Simulation summary

We ran r2SCAN+rVV10 on KLuS$_{2}$ (potassium lutetium sulfide) [R-3m] and found that its density is 4.75 g/cm³, its energy above competing phases is -195 meV/atom and its cohesive energy is 5.07 eV/atom. We ran HSE06 hybrid DFT on LuN$_{6}$ScW$_{2}$ [R3] and found that its calculated least direct gap is 2.56 eV and its calculated band gap with spin-orbit coupling is 2.29 eV. When BrCl$_{5}$Cs$_{2}$ [R-3m] is calculated with HSE06, on the structure from r2SCAN+rVV10, of the electrons alone, at long wavelengths, the birefringence in HSE06 is 0.632 and the refractive index in HSE06 is 1.814. When beta-antimony tetroxide is calculated with HSE06 hybrid DFT (remark: without LO-TO splitting), the highest zone-center phonon is 828 cm-1. When BaHgSbH [P3m1] is calculated with a fit to the RPA's screening (on r2SCAN's bands), the inverse range of the screening is 1.17 Å⁻¹. When HfN$_{2}$Sc [I4$_{1}$/amd] (wavelength: 633, thickness: 10) is calculated with PBEsol, for the best-conducting or the mean polarisation, the energy of the lowest plasmon for the best-conducting or the mean polarisation is 2.33 eV. When LiHg2AlCl6 [P1] (window: 120 400) is calculated with DFT (PBEsol), the strongest Raman line between 120 and 400 cm⁻¹ is 153 cm⁻¹, the scattering efficiency of the strongest Raman line between 120 and 400 cm⁻¹ is 715.6 10⁻⁹ per cm and steradian, the scattering efficiency of all the Raman lines between 120 and 400 cm⁻¹, longitudinal ones aside is 1481.2 10⁻⁹ per cm and steradian, the share of the strongest Raman line between 120 and 400 cm⁻¹ in the spectrum's area is 42 % and the highest vibration at Γ, without the longitudinal shift is 509 cm⁻¹. We ran r2SCAN+rVV10 on K$_{2}$MoSe$_{4}$ [Pnma] and found that its magnetic moment is 0.00 μB/atom. When AsHgKRu [P4/nmm] is calculated with a learned potential, harmonic, on a structure that the potential relaxed and DFT didn't, the lowest optical phonon at Γ (negative if imaginary) by a learned potential is -13 cm⁻¹, the highest phonon at Γ without the LO shift by a learned potential is 272 cm⁻¹, the lowest phonon among the waves that double the cell (negative if imaginary) by a learned potential is -13 cm⁻¹, the most imaginary phonon (negative, or 0 if there is none) by a learned potential is -13 cm⁻¹ and the top of the phonon spectrum by a learned potential is 280 cm⁻¹. When LiMnSb [P4/nmm] is calculated with r2SCAN+rVV10, the hole mass in the heaviest direction is 1.48 mₑ, the holes' distance to the next band at their edge is 0.01 eV, the electrons' least distance to the next band, among the states near their edge is 0.00 eV and the holes' least distance to the next band, among the states near their edge is 0.00 eV. We ran r2SCAN, on the structure from HSE06, of the electrons alone, at long wavelengths on Li$_{2}$TiO$_{3}$ (lithium metatitanate) [Imm2] and found that its refractive index in r2SCAN is 2.130 and its birefringence in r2SCAN is 0.385. When Mo2B [Cmcm] is calculated with DFT (PBEsol), the density is 9.39 g/cm³ and the states at Fermi level is 0.42 per eV per atom. In experiments on Mo2B (tetragonal, I4/mcm), the density is 9.2 g/cm³ (298 K). When ilmenite-type zinc metasilicate [R-3] is calculated with r2SCAN+rVV10, the volume is 8.9 Å³/atom. In the lab, ZnSiO3 (C2/c) shows a volume of 11.05 Å³/atom (diffraction). We ran r2SCAN meta-GGA on BClSe$_{3}$Tl$_{4}$ [R3m] and found that its volume is 30.4 Å³/atom. When Na4CdO3 [Imm2] (temperature: 300, carriers: electrons, doping: 19) is calculated with r2SCAN meta-GGA, the polar phonon's effective energy is 41 meV and the longitudinal modulus, as AMSET was given it is 97 GPa. We ran r2SCAN+rVV10 on CuOSbSe$_{2}$Sr [P2$_{1}$/m] and found that its magnetic moment is 0.00 μB/atom.